First-principles data

compound & space group & case & theory & remark & result & measured \\
\hline
Ge3Si & P3m1 & - & optB88-vdW & - & volume 23.2 Å³ per atom & - \\
8H-silicon carbide & P63mc & +0.5% uniaxial strain parallel to [1-100] & Vashishta (force field) & - & energy relative to the unstrained cell 0.267 meV/atom; uniaxial stress, positive in tension 1.659 GPa & - \\
Ga3AlN4 & P-43m & - & HSE06@PBE & - & calculated smallest direct gap 3.651 eV & Ga3AlN4 (alloy, P63mc): band gap 3.95 eV (film, 106 nm, 300 K, spectroscopic ellipsometry) \\
Co5Pd & R32 & -3% uniaxial deformation along [1-100], cell otherwise fixed & EAM (force field) & - & energy relative to the unstrained cell 9.472 meV/atom; uniaxial stress, positive in tension -8.951 GPa & - \\
CrTi5ZrN7 & I4mm & sheared by +1.2% between the [001] and [100] axes & PBEsol & - & magnetic moment 0.15 μB per atom & - \\
Au2BrF & I41md & - & PBE+D3(BJ) & without LO-TO splitting & highest zone-center phonon 381 cm⁻¹ & - \\
tantalum diselenide (TaSe2) & - & sheet, with the lattice vectors of MoSe2 & PBE & - & density of states within about 0.2 eV of the Fermi level 0.894 states/eV per atom & - \\
TiMoN2 & P-6m2 & - & MACE-MPA-0 (machine-learned potential) & - & volume 11.2 Å³ per atom & - \\
ScAlN2 & P3m1 & +3.6% uniaxial strain parallel to [11-20] & PBE & - & lowest optical phonon at the zone centre (negative if imaginary) 209.8 cm⁻¹; mean electronic relative permittivity 5.928 & - \\
SnGe5Te3Se3 & - & sheet & r²SCAN & - & electron effective mass 0.17 electron masses & - \\
K2TaNbO6 & Fm-3m & - & PBE & - & formation energy -2.62 eV per atom & - \\
Os4GeSi3 & R3 & +3% equibiaxial strain in (11-20), other strain components zero & LDA & doubtful: the gap is so narrow that the bands may be inverted & electron effective mass 1.48 electron masses & - \\